cobalt metal, thin (001)-oriented layer, thickness of about 14 Å, with substitution of the outermost Co by Fe / DFT (PBE) / magnetic moment per atom: 1.87 μB per atom
MnSTe in Pca2_1, (100) facet, 5.9 Å slab / DFT (PBE) / magnetic moment per atom: 1.03 μB per atom
Heusler Co2FeSi / r2SCAN meta-GGA / magnetic moment per atom: 1.49 μB per atom; vs experiment: saturation moment per atom 1.5 μB (L2_1, ordered bulk samples)
bismuth chromite in R32 / PBE+U / magnetic moment per atom: 0.60 μB per atom; vs experiment: BiCrO3 (C2/c): saturation moment per atom 0.01 μB (in a saturating field, approximate weak net moment of antiferromagnet, below 120 K)
RuAg2 in Fm-3m, (111) facet, 10.8 Å slab / DFT-LDA / magnetic moment per atom: 0.62 μB per atom
Cs2MoTlF6 in Fm-3m, (110) facet, 13.5 Å slab / DFT-LDA / magnetic moment per atom: 0.30 μB per atom
B19 TiAu martensite, (110) facet, 4.9 Å slab / DFT (PBEsol) / magnetic moment per atom: 0.44 μB per atom
Fe3Ge in Pm-3m, (111) surface, 10.5 Å film / DFT-LDA / magnetic moment per atom: 1.64 μB per atom
VFe in Pm-3m, (110) facet, 16.1 Å slab / r2SCAN+rVV10 (remark: doubtful) / magnetic moment per atom: 0.30 μB per atom
H4FeO2Cl2 in C2/m / HSE06 hybrid DFT / magnetic moment per atom: 0.44 μB per atom; vs experiment: saturation moment per atom 0.4722 μB (in a saturating field, 4 K, static-field magnetization)
chromium(III) tantalate in Cmmm, (100) facet, 13.0 Å slab / DFT (PBE) / magnetic moment per atom: 0.48 μB per atom
MnFeGe2 in P2_1, (100) facet, 4.6 Å slab / DFT (PBEsol) / magnetic moment per atom: 1.12 μB per atom
RhCo4 in Immm / DFT (PBEsol) / magnetic moment per atom: 1.45 μB per atom
CuC2N2S2 in P-1 / PBE+D3(BJ) (remark: not the ground state; doubtful) / magnetic moment per atom: 0.14 μB per atom
C2/c clinoferrosilite (iron(II) metasilicate), (001) facet, 5.0 Å slab / DFT-LDA / magnetic moment per atom: 0.80 μB per atom
Mo2Co2Ni in I4/mmm, (110) facet, 5.5 Å slab / DFT (PBEsol) / magnetic moment per atom: 0.63 μB per atom
chromium difluoride in P2_1/c, (001) facet, 7.1 Å slab / r2SCAN meta-GGA / magnetic moment per atom: 1.33 μB per atom
VSnO4 in Cmmm, (100) surface, 13.0 Å film / DFT (PBEsol) / magnetic moment per atom: 0.17 μB per atom
RhCo in R-3m, (10-10) facet, 6.1 Å slab / DFT (PBE) / magnetic moment per atom: 1.30 μB per atom
Na2CoFeF6 in C2/m / DFT (PBE) / magnetic moment per atom: 0.70 μB per atom
Zr3Mn8Al in P3m1 / DFT (PBEsol) (remark: doubtful: differences from other cells or methods may come from unequal k-meshes, smearings or other settings) / magnetic moment per atom: 0.07 μB per atom
MnSiSb2 in P3m1, (11-20) facet, 4.0 Å slab / DFT-LDA / magnetic moment per atom: 0.84 μB per atom
CoCu2 in P-3m1, (0001) facet, 6.3 Å slab / WC / magnetic moment per atom: 0.53 μB per atom
MnNi2Si, thin (110)-oriented layer, ca. 8 Å thick / DFT (PBE) / magnetic moment per atom: 1.02 μB per atom